First-principles data

1. vanadium ruthenium zinc silicide V2Ru4ZnSi (P4/nmm, No. 129), +4.5% biaxial strain in (100), no Poisson relaxation: PBEsol density of states within about 0.4 eV of the Fermi level 0.440 states/eV per atom, energy relative to the unstrained cell 84.44 meV/atom, mean in-plane stress, positive in tension 21.09 GPa
2. Co3BSn (Pm-3m, No. 221): PBEsol volume 11 Å³/atom
3. intermetallic TiCo2 (Cmmm, No. 65): SevenNet-0 (machine-learned potential) volume 12 Å³/atom [experiment: TiCo2 (Fd-3m): volume 12.55 Å³/atom (diffraction)]
4. cobalt nickel indium antimonide CoNi2InSb (P3m1, No. 156), lattice parameters set to PdNi2InSb values: PET-OMat-S (machine-learned potential) elastic constant C44 41.20 GPa, Poisson's ratio (Hill average) 0.296, longitudinal speed of sound in a polycrystal 4.005 km/s, transverse speed of sound in a polycrystal 2.156 km/s, elastic Debye temperature 279.4 K
5. Ti5SnSi2 (I4/mcm): HSE06 density of states within about 0.4 eV of the Fermi level 0.824 states/eV per atom
6. SrHOI (C2/m, No. 12): r²SCAN shear modulus (Hill average) 8.95 GPa, Young's modulus (Hill average) 24.02 GPa, Poisson's ratio (Hill average) 0.341, longitudinal speed of sound in a polycrystal 3.046 km/s, transverse speed of sound in a polycrystal 1.495 km/s
7. lead titanium oxide PbTi3O7 (P21/m, No. 11), -3% [010] uniaxial strain: GFN1-xTB (tight binding) theoretical band gap 1.5 eV
8. Bi3SbSeTe5 (R3m, No. 160), (0001) in-plane biaxial strain of +1%: PET-OMat-S+D3(BJ) (machine-learned potential) volume 33 Å³/atom
9. copper zirconium sulfide Cu2ZrS3 (P21/m, No. 11): vdW-DF3-opt2 volume 19 Å³/atom
10. cobalt nickel silicide CoNi7Si2 (I4/mmm, No. 139): PBEsol+DMFT (remark: not the ground state) theoretical band gap 0.0 eV
11. yttrium lutetium silver oxide YLuAg4O8 (I-4, No. 82): SevenNet-l3i5 (machine-learned potential) (remark: without LO-TO splitting) highest zone-center phonon 522 cm-1
12. intermetallic Fe5Co2Pt (R3m, No. 160), +4.5% biaxial strain in (0001), no Poisson relaxation: PBEsol density of states within about 0.2 eV of the Fermi level 0.956 states/eV per atom, spin polarisation near the Fermi level -68.53 %, largest spin moment on one atom 2.842 μB, energy relative to the unstrained cell 67.39 meV/atom, mean in-plane stress, positive in tension 18.19 GPa